Calculated properties

Crystal  Symmetry  Case  experiment  Theory  Remark  Result
RbCd4As3  R-3m  (11-20) surface, 8.9 Å film  -  DFT-r2SCAN  -  ionization potential 4.26 eV
CoCu  P2/m, no. 10  (001) slab, 12.1 Å slab  -  MEAM (force field)  -  surface energy 1.41 J/m2
GaNbO4  C2/m, no. 12  (001) slab, 12.6 Å slab  -  DFT-r2SCAN  -  theoretical band gap 3.76 eV
LuAgSe2  P212121, no. 19  (001) slab, 13.4 Å slab  -  DFT-PBEsol  -  surface energy 0.53 J/m2
SnSSe  P3m1, no. 156  neutral Sn_i, simulation box of 24 atoms  -  r2SCAN+rVV10  -  theoretical gap between filled and empty levels 0.000 eV
Ga5Al3N8  P3m1, no. 156  neutral V_Ga (site 5 of 5), simulation box of 48 atoms  -  DFT-PBEsol  -  net spin moment of the cell 3 μB; largest spin moment on one atom 0.277 μB
TaPO  P21/c  (010) surface, 8.5 Å film  -  DFT-r2SCAN  -  density of states within about 0.2 eV of the Fermi level 0.265 states/eV per atom
Ge7C  C2/m, no. 12  neutral V_Ge (site 1 of 5), simulation box of 32 atoms  -  r2SCAN+rVV10  -  density of states within about 0.4 eV of the Fermi level 0.150 states/eV per atom
rock-salt KCl  Fm-3m, no. 225  (001) slab, 12.5 Å slab  bulk KCl (Fm-3m): band gap 8.7 eV  PBE0@PBE  -  theoretical band gap 7.03 eV
Al2InGaO6  R3  -  -  mBJ  doubtful  hole mass (harmonic mean over directions) 2.132 m_e
CdAl2HfO6  P-3m1, no. 164  (11-20) slab, 6.8 Å slab  -  DFT-PBE  -  ionization potential 5.49 eV
Th2FeReB8  Amm2, no. 38  -  -  PET-OMat-S (machine-learned potential)  -  transverse speed of sound in a polycrystal 4.058 km/s; elastic Debye temperature 602.6 K
WMoSe4  P-6m2, no. 187  neutral Se_W, simulation box of 24 atoms  -  PBE+D3(BJ)  doubtful  net spin moment of the cell 0.118 μB; largest spin moment on one atom 0.049 μB
Pt2GeSi  Pmn21, no. 31  (100) slab, 5.4 Å slab  -  DFT-PBEsol  -  mean distance to the nearest neighbour 2.404 Å; distance between the film's outermost nuclei 3.793 Å; shortest distance between two atoms 2.363 Å
TaNbN  P3m1, no. 156  (11-20) slab, 7.8 Å slab  -  BLYP  -  density of states within about 0.2 eV of the Fermi level 0.624 states/eV per atom
BiSb3SeTe5  Cm, no. 8  (010) slab, 8.5 Å slab  -  r2SCAN+D3(BJ)  doubtful: it includes the strain energy of another functional's geometry  surface energy 0.37 J/m2
CrSbS3  P3m1  -  -  DFT (LDA)  -  magnetic moment 0.59 μB/atom
ScInN2  Pmmn  -  -  DFT-PBEsol  -  electron effective mass 0.81 m_e
IrPt  -  (010)-cut slab, ~8 Å thick, outermost Ir replaced by Co  -  DFT-PBE  -  work function 4.97 eV
Ga2TeSe  R3m, no. 160  free-standing 2D crystal, 1L  -  DFT (LDA)  doubtful  electron affinity 3.98 eV
Mg4HfTiO8  C2/m, no. 12  neutral Ti_Mg (4-fold site), simulation box of 28 atoms  -  DFT-r2SCAN  -  largest spin moment on one atom 0.585 μB
GaAlNAs  P3m1, no. 156  neutral Ga_Al (4-fold site), simulation box of 32 atoms  -  DFT (LDA)  -  density of states within about 0.4 eV of the Fermi level 0.092 states/eV per atom
Ru3Pt  P-6m2  Ag substituting for Ru (site 3 of 4), under -1% of biaxial strain in the (0001) plane, 16.7% Ag  -  DFT-PBEsol  -  density of states within about 0.4 eV of the Fermi level 1.056 states/eV per atom
GeSi3C3Sn  Pmm2  -  -  MACE-MPA-0 (machine-learned potential)  -  elastic Debye temperature 502.8 K